DFT results

Within DFT (PBEsol), WPt2Ni (I-4m2) is found to have a ρ × λ (directional average) of 10.26 10⁻¹⁶ Ω m², a (ρλ)_ab of 8.035 10⁻¹⁶ Ω m², a ρ × λ parallel to the c axis of 23.02 10⁻¹⁶ Ω m², a Poisson's ratio (Voigt–Reuss–Hill average) of 0.330, a longitudinal wave velocity of the polycrystalline aggregate of 4.922 km/s and a transverse acoustic velocity v_T in polycrystalline form of 2.480 km/s.
Within PBEsol+D3(BJ), Li2ZnSnTe4 (I-42m) is found to have a directional harmonic mean hole mass ⟨1/m_h*⟩⁻¹ of 0.286 m_e.
GaRhSr (P4/nmm) (under biaxial strain of +1.5% in the (001) plane) was studied in r2SCAN+SOC, where its density of states N(E) averaged over approximately E_F ± 0.2 eV equals 0.221 states/eV per atom, its energy relative to the unstrained structure equals 3.929 meV atom⁻¹ and its mean in-plane stress σ_∥ (positive = tensile) equals 1.916 GPa.
Within SevenNet-l3i5 (machine-learned potential), rutile MoO2 (P42/mnm) is found to have a lowest optical phonon frequency at Γ (imaginary shown as negative) of 123.4 cm-1.
Within PET-OMat-S+D3(BJ) (machine-learned potential), Al2BAs2Sb (Imm2) is found to have a formation energy of -0.08 eV atom⁻¹.
PtMnTaTi (F-43m) was studied in MACE-MPA-0 (machine-learned potential) (remark: doubtful: the cell is unstable against strain in DFT), where its B_0 equals 167 GPa.
Ca4Co (Pm-3m) was studied in HSE06 hybrid DFT, where its density of states N(E) averaged over approximately E_F ± 0.2 eV equals 0.621 states/eV per atom, its Voigt–Reuss–Hill shear modulus equals 16.26 GPa, its Young's modulus (Voigt–Reuss–Hill average) equals 40.46 GPa, its C11 equals 51.67 GPa, its C12 equals 13.64 GPa and its C44 equals 14.65 GPa.
Within HSE06 hybrid DFT, CuLuOTe (P4/nmm) is found to have an average volume per atom of 18.2 Å³/atom.
ε-titanium monoxide (under biaxial strain of +1.5% in the (0001) plane) was studied in HSE12, where its density of states N(E) averaged over approximately E_F ± 0.2 eV equals 0.057 states/eV per atom, its energy relative to the unstrained structure equals 6.664 meV atom⁻¹ and its mean in-plane stress σ_∥ (positive = tensile) equals 7.278 GPa.
Within r2SCAN meta-GGA, Sn5Ge2Si3 (Imm2) is found to have a formation energy of 0.13 eV atom⁻¹.
Within LDA (VWN), PdRuSi2 (P4/mmm) is found to have a density of states N(E) averaged over approximately E_F ± 0.2 eV of 0.445 states/eV per atom and an avg. Fermi velocity v_F of 5.192 10⁵ m/s.
L12 Ni3Cr (Pm-3m) (uniaxial strain ∥ [001]: +2%, transverse dimensions constant) was studied in AM05, where its magnetization M equals 0.54 μB/atom.
HgPbSe2 (R3m) was studied in rVV10 (remark: without LO-TO splitting), where its highest Γ-point phonon frequency equals 156 cm-1.
Ni2La2GeP (P-6m2) was studied in MACE-MPA-0 (machine-learned potential), where its formation energy equals -0.95 eV atom⁻¹.
Within PET-MAD-S 1.6 (machine-learned potential), Mg3HgS3Te (Pmm2) is found to have a B_0 of 52 GPa.
Within HSE06 hybrid DFT, CdPt3 (P4/mmm) (constrained to the Pt3Au lattice) is found to have a theoretical VBM–CBM gap of 0.00 eV.
Within rMS-RPBEl, hexagonal close-packed titanium is found to have an average volume per atom of 17.5 Å³/atom. Experiment gives Ti (P63/mmc) a volume of 17.66 Å³/atom (diffraction).
AlGaBAs3 (C2221) was studied in r2SCAN meta-GGA, where its theoretical VBM–CBM gap equals 1.39 eV.
CuPtPd2 (P4/mmm) (constrained to the Pd2PtAu lattice) was studied in DFT (PBEsol), where its theoretical VBM–CBM gap equals 0.00 eV.
Within DFT-LDA, Sb2Se2Te (R-3m) (uniaxially strained by -1% along [11-20]) is found to have a theoretical VBM–CBM gap of 0.00 eV.
zinc aluminum selenide (P-42m) was studied in DFT-LDA, where its average volume per atom equals 22.7 Å³/atom. In experiments on ZnAl2Se4 (I-4), the volume is 23.58 Å³/atom (diffraction).
Within rVV10, BaO (P63mc) (on the lattice of PbO) (remark: without LO-TO splitting) is found to have a highest Γ-point phonon frequency of 395 cm-1. When unstrained BaO (Fm-3m) is measured, the highest zone-centre phonon is 146 cm⁻¹ (infrared TO mode).
Within DFT (PBEsol), ZnSc3N (Pm-3m) (remark: doubtful: the average over energy may be far from the value at the Fermi level itself, and can even change the other way) is found to have a density of states N(E) averaged over approximately E_F ± 0.2 eV of 1.148 states/eV per atom.
Co4NiTi (F-43m) was studied in rev-vdW-DF2, where its density of states N(E) averaged over approximately E_F ± 0.2 eV equals 1.589 states/eV per atom, its spin polarization ratio near the Fermi energy equals -72.36 % and its largest atomic spin magnetic moment equals 1.364 Bohr magnetons.
W4ZrSc (F-43m) was studied in PET-OMAD-S (machine-learned potential), where its formation energy equals -0.07 eV atom⁻¹.
AgInC4N4 (P-43m) was studied in r2SCAN+D3(BJ)-ATM, where its CBM effective mass equals 2.56 m_e.
NaIF2 (P63/mmc) was studied in DFT-LDA (remark: without LO-TO splitting), where its highest Γ-point phonon frequency equals 482 cm-1.
Within DFT (PBEsol), ScHOSe (P21/m) is found to have an average volume per atom of 13.9 Å³/atom.
OsRe (Pmma) was studied in WC, where its density of states N(E) averaged over approximately E_F ± 0.4 eV equals 0.668 states/eV per atom.
Within r2SCAN+SOC, LiPd7 (Fm-3m) is found to have a density of states N(E) averaged over approximately E_F ± 0.2 eV of 1.331 states/eV per atom.
tetragonal yttrium niobate (uniaxially strained by -1.5% along [001]) was studied in r2SCAN meta-GGA, where its lowest optical phonon frequency at Γ (imaginary shown as negative) equals 114.5 cm-1, its average high-frequency dielectric constant equals 4.454, its zero-frequency electronic refractive index (directional average) equals 2.110 and its birefringence n_∥ − n_⊥ relative to the optic axis equals -0.070.
L21 FeCo2Si (under biaxial strain of +0.75% in the (001) plane) was studied in DFT (PBEsol), where its average volume per atom equals 10.7 Å³/atom.